First-principles data

DFT (PBEsol) predicts that rhombohedral InGa3Al2N6 [R3] (biaxial ε∥ = -3%, (0001) plane) has a V/N of 11.1 Å³/atom.
HSE06@PBE gives monoclinic GaAlO3 [Cm] a calculated energy band gap of 5.06 eV. When GaAlO3 (alloy, R-3c) is measured, the band gap is 6.45 eV (film, XPS energy-loss onset).
r2SCAN meta-GGA predicts that hexagonal HfNb3C2N2 [P-6m2] has a bulk modulus B0 of 301 GPa.
GLLB-SC predicts that α-Ga2O3 [R-3c] (+2% uniaxial strain along [0001]) has a calculated Eg (direct) of 4.924 eV. Measurements on unstrained Ga2O3 (α (corundum), R-3c) find a smallest direct gap of 5.3 eV.
SevenNet-0 (machine-learned potential) predicts that rhombohedral Pb2ZrNbO6 [R3m] has a min. optical phonon freq. at Γ (imag. as negative) of -50.76 cm⁻¹.
DFT (PBEsol) predicts that tetragonal SiZrO4 [P-4m2] has an enthalpy of formation of -2.70 eV/atom. As measured, SiZrO4 (phase not stated) has a formation enthalpy of -2022.1 kJ/mol, or -3.493 eV/atom (298 K).
r2SCAN+D3(BJ) predicts that α-bismuth(III) selenide has a calculated energy band gap of 0.40 eV. In experiments on it, the band gap is 0.27 eV (tetradymite, 298 K).
DFT (PBE) predicts that tetragonal ordered PbHf0.5Ti0.5O3 [P4/mmm] (at 8 GPa) has an a of 4.034 Å, a unit-cell edge length c of 7.973 Å, a density ρ of 9.430 g cm⁻³, a mean distance to the closest neighbouring atom of 2.134 Å, a shortest O nearest-neighbour distance of 1.905 Å and a longest center-to-vertex distance in the O coordination polyhedron of 2.082 Å.
DFT (PBE) gives triclinic ordered Hf0.25Zr0.75S2 [P1] (uniaxial strain ∥ [100]: -1.6%) a conduction-band effective mass of 0.64 m_0.
DFT (PBE) gives trigonal Hf2ZrC2N [P3m1] (biaxial ε∥ = +1.2%, (0001) plane) an a of 3.317 Å, a unit-cell edge length c of 7.977 Å, a density ρ of 10.62 g cm⁻³, a mean distance to the closest neighbouring atom of 2.310 Å, a shortest C nearest-neighbour distance of 2.287 Å and a longest center-to-vertex distance in the C coordination polyhedron of 2.354 Å.
PBE0@PBE predicts that rhombohedral ordered ZnSe0.5Te0.5 [R3m] (uniaxial strain ∥ [0001]: +2%) has a calculated energy band gap of 2.01 eV. As measured, unstrained ZnSe0.5Te0.5 (alloy, F-43m) has a band gap of 2.3 eV.
DFT-LDA gives a 2D form of ordered In0.5Ga0.5Se a calculated Eg (direct) of 1.375 eV.
DFT (PBE) predicts that tetragonal ScTaFeCo [P4mm] has an enthalpy of formation of -0.25 eV/atom.
DFT (PBEsol) predicts that monoclinic ordered Sn1.5Ge0.5SiN4 [Pm] (biaxial ε∥ = +1.5%, (001) plane) has a longest center-to-vertex distance in the Sn coordination polyhedron of 2.084 Å and an out-of-plane strain normal to (001) of -1.237 %.
vdW-DF-cx gives tetragonal Mn2NiGaN [P4/mmm] ([001], [100] shear strain component = +5.4%) a density of states N(E) averaged over approximately EF ± 0.2 eV of 0.565 states/eV per atom, an electron spin polarization in an energy window around EF of -4.17 %, a maximum site-projected spin moment of 1.614 Bohr magnetons, an elastic strain energy of 6.231 meV per atom and a shear stress of 3.618 GPa.
DFT-LDA gives hexagonal ordered W0.5Mo0.5O2 [P-6m2] (uniaxial strain ∥ [1-100]: -1%) an elastic strain energy of 1.632 meV per atom and a tension-positive uniaxial stress of -4.938 GPa.
PBE+U gives manganese aluminum oxide spinel a net magnetic moment μ of 0.00 μ_B/atom.
rev-vdW-DF2 gives a 2D form of tin monoselenide (at the lattice parameters of GeSe) an EA of 3.37 eV.
r2SCAN+rVV10 gives hexagonal tantalum mononitride [P63/mmc] a density of states N(E) averaged over approximately EF ± 0.2 eV of 0.237 states/eV per atom and a mean Fermi velocity ⟨vF⟩ of 5.047 10⁵ m/s.
PET-MAD-S 1.6 (machine-learned potential) predicts that LiAg2Ga [Fm-3m] has an arithmetic mean of the Voigt and Reuss shear moduli of 28.31 GPa, a Hill-averaged Young's modulus of 75.33 GPa, an elastic tensor component C11 of 87.44 GPa, an elastic tensor component C12 of 67.36 GPa, an elastic tensor component C44 of 54.86 GPa and a Voigt-Reuss-Hill Poisson ratio ν_VRH of 0.331.
PET-OMat-S (machine-learned potential) gives CdHgS2 [P3m1] an arithmetic mean of the Voigt and Reuss shear moduli of 16.41 GPa, a Hill-averaged Young's modulus of 44.48 GPa, an elastic tensor component C11 of 74.09 GPa, an elastic tensor component C12 of 43.38 GPa, an elastic tensor component C13 of 35.49 GPa and an elastic tensor component C33 of 85.22 GPa.
GFN1-xTB (tight binding) gives orthorhombic ordered GaP0.75As0.25 [Amm2] a V/N of 22.8 Å³/atom.
DFT (PBE) predicts that WO3 [Cmcm] has a min. optical phonon freq. at Γ (imag. as negative) of 68.56 cm⁻¹.
rigid-ion Morse (force field) gives ZrGeO4 [Cmmm] a V/N of 11.1 Å³/atom. In the lab, ZrGeO4 (I41/a) shows a volume of 10.41 Å³/atom (diffraction).